Mg2FeF6 [P42/mnm] was studied in r²SCAN+U, where its volume equals 11.3 Å³/atom.
Within DFT-r2SCAN, CrNbN [P4/nmm] is found to have a volume of 11.3 Å³/atom. As measured, it has a volume of 11.36 Å³/atom (diffraction).